When hexagonal BN (-3% (0001) biaxial strain) is calculated with r²SCAN+rVV10 (remark: doubtful), the directional harmonic mean hole mass ⟨1/m_h*⟩⁻¹ is 0.972 m_e.
When Co3 Ni1 Si8 [C2/m] (+1% axial strain in the [100] direction) is calculated with DFT (PBE), the longest Si–neighbour distance in the first coordination sphere is 2.360 Å and the mean strain normal to the load axis is -0.267 %.
When a nanosheet of Nb1 Te4 W1 is calculated with PBE+SOC, the N(E) within ~0.2 eV of E_F is 0.643 states/eV per atom.
We ran DFT (PBEsol) on 2H-Si0.5Ge0.5 and found that its average volume per atom is 21.4 Å³/atom.
We ran vdW-DF-C09 on Ca1 O6 Sr1 Zr2 [I-42m] (remark: doubtful: it includes the strain energy of another functional's geometry) and found that its E_form is -3.60 eV/atom.
When CoNiSi4 [C2/m] is calculated with GFN1-xTB (tight binding), the average volume per atom is 14.2 Å³/atom.
We ran SevenNet-l3i5 (machine-learned potential) on Bi1 Li1 Nb2 O6 [P4/mmm] and found that its E_form is -1.97 eV/atom.
When Co3 Pt2 Si10 [I4/mmm] (-1% (100) biaxial strain) is calculated with r2SCAN meta-GGA, the c is 28.41 Å, the calculated density is 6.914 g cm⁻³, the ⟨d_NN⟩ is 2.312 Å, the minimum distance from Co to its nearest neighbors is 2.272 Å, the longest Co–neighbour distance in the first coordination sphere is 2.326 Å and the perpendicular strain ε_⊥ along the (100) normal is 0.889 %.
When Hf2 Pt1 S8 Sn1 [P2/m] is calculated with PBE+D3(BJ) (remark: doubtful), the m_e* is 0.50 m_e.
When As1 Cu2 F1 [P-4m2] is calculated with vdW-DF-cx, the lowest optical-branch frequency at the BZ center (negative for an imaginary mode) is 53.26 1/cm.
We ran r2SCAN meta-GGA on N2 Si1 Zn1 [R3m] (P = 5 GPa) and found that its lattice parameter a is 3.027 Å, its c is 15.42 Å, its calculated density is 4.947 g cm⁻³, its ⟨d_NN⟩ is 1.763 Å, its minimum distance from Si to its nearest neighbors is 1.636 Å and its longest Si–neighbour distance in the first coordination sphere is 1.636 Å.
When rhombohedral KNbO3 is calculated with DFT (PBE), the average volume per atom is 13.4 Å³/atom. Experiment gives KNbO3 (P4mm) a volume of 12.98 Å³/atom (diffraction).
We ran HSE06@PBE on Ga8Se5S3 [P3m1] (-0.5% biaxial strain in the (0001) plane) and found that its theoretical band-gap energy is 2.04 eV.
When CdSnSSe [P4/mmm] (at 4 GPa) is calculated with DFT-LDA, the N(E) within ~0.2 eV of E_F is 0.177 states/eV per atom and the Fermi velocity averaged over the Fermi surface is 7.850 10⁵ m/s.
When As2 Ca1 Mg2 [P-3m1] is calculated with DFT (PBE), the lattice parameter a is 4.378 Å, the c is 7.146 Å, the calculated density is 3.340 g cm⁻³ and the ⟨d_NN⟩ is 2.749 Å. In experiments on As2 Ca1 Mg2 (P-3m1), a = 4.34, c = 7.13 Å (Al2CaSi2 type, X-ray diffraction) and the density is 3.4 g/cm³ (Al2CaSi2 type, X-ray density).
We ran MACE-MPA-0 (machine-learned potential) on Pb4AlGa3Si4H4 [P3m1] (remark: doubtful: it relaxed to a cell whose proportions differ from the given one's by over 8%) and found that its average volume per atom is 19.7 Å³/atom.
We ran DFT (PBEsol) on Cd1 O6 Sn2 Zn1 [R3] (R3 ordered phase, 54% dissimilar pairs) and found that its average volume per atom is 12.3 Å³/atom.
We ran HSE06 hybrid DFT on Cd3 Hg2 S4 Se1 [R3m] and found that its theoretical E_g (direct) is 0.810 eV.
We ran DFT (PBE) on Mo2 Pt1 Re1 S8 [P3m1] and found that its net spin moment is 0.00 μ_B/atom.
We ran r2SCAN meta-GGA on Co4GeSi3 [R3] and found that its average volume per atom is 10.9 Å³/atom.
We ran GFN1-xTB (tight binding) on 6H-SiC [P63mc] (+1% biaxial strain in the (10-10) plane) and found that its m_e* is 0.60 m_e. Measurements on unstrained SiC (6H, P63mc) find an electron mass of 0.69 m_e.
When Pt2PdNiSi4 [Pm] is calculated with PET-OMat-S (machine-learned potential), the E_form is -0.58 eV/atom.
When α-cristobalite SiO2 (-1.5% axial strain in the [001] direction) is calculated with Tersoff (force field), the total energy per atom referenced to zero strain is 0.503 meV atom⁻¹ and the stress along the uniaxial loading direction (positive for tension) is -0.697 GPa.
We ran CHGNet 0.3.0 (machine-learned potential) on O4 Pd1 Pr2 [I4/mmm] and found that its average volume per atom is 14.9 Å³/atom.